Calculated properties

At the WC level, antifluorite Li₂O (+0.75% shear strain between [001] and [110]) (remark: without LO-TO splitting) shows a highest optical phonon frequency at Γ of 541 cm^-1. Experiment gives unstrained Li2O (antifluorite, Fm-3m) a highest zone-centre phonon of 520 cm⁻¹ (powder, Raman spectroscopy).
At the PET-OMAD-S (machine-learned potential) level, InGaN2 [R3m] (remark: without LO-TO splitting) shows a highest optical phonon frequency at Γ of 642 cm^-1.
At the DFT (LDA) level, rock salt TiC (at 9 GPa) (remark: without LO-TO splitting) shows a highest optical phonon frequency at Γ of 584 cm^-1.
At the PET-OMAD-S (machine-learned potential) level, InAl₂As₃ [P3m1] (remark: without LO-TO splitting) shows a highest optical phonon frequency at Γ of 357 cm^-1.
According to DFT-PBEsol, Ba₂AsCl [R3̄m] (remark: without LO-TO splitting) has a highest optical phonon frequency at Γ of 150 cm^-1.
At the PET-OMAD-S (machine-learned potential) level, antifluorite Li₂Se [Fm3̄m] (remark: without LO-TO splitting) shows a highest optical phonon frequency at Γ of 343 cm^-1.
According to DFT-PBEsol, cubic LiI (at 2 GPa) (remark: without LO-TO splitting) has a highest optical phonon frequency at Γ of 204 cm^-1. Measurements on LiI (Fm-3m) find a highest zone-centre phonon of 144 cm⁻¹ (film, far-infrared transmission).
According to DFT-PBEsol, TiTaW₂ [P4/mmm] (remark: without LO-TO splitting) has a highest optical phonon frequency at Γ of 268 cm^-1.
According to SevenNet-0 (machine-learned potential), L11 PtCu [R-3m] (+3% uniaxial strain along [0001]) (remark: without LO-TO splitting) has a highest optical phonon frequency at Γ of 211 cm^-1.
At the revPBE+D3(BJ) level, NaAg₂ [Fd3̄m] (remark: without LO-TO splitting) shows a highest optical phonon frequency at Γ of 244 cm^-1.
At the DFT-PBEsol level, MgZnTe2 [P3m1] (remark: without LO-TO splitting) shows a highest optical phonon frequency at Γ of 262 cm^-1.
At the DFT-PBEsol level, ScGaN₂ [P3m1] (at 15 GPa) (remark: without LO-TO splitting) shows a highest optical phonon frequency at Γ of 696 cm^-1.
According to DFT (LDA), B2 RhIn (remark: without LO-TO splitting) has a highest optical phonon frequency at Γ of 181 cm^-1.
According to PET-OMAD-S (machine-learned potential), GaAl₂As₃ [I4̄m2] (remark: without LO-TO splitting) has a highest optical phonon frequency at Γ of 375 cm^-1.
At the WC level, B3 AlP (+0.8% biaxial strain in the (110) plane) (remark: without LO-TO splitting) shows a highest optical phonon frequency at Γ of 430 cm^-1. Experimentally, unstrained AlP (F-43m) has a zone-centre TO phonon of 54.6 meV (300 K).
At the DFT (LDA) level, Al₃SbAs₂ [I4̄m2] (remark: without LO-TO splitting) shows a highest optical phonon frequency at Γ of 371 cm^-1.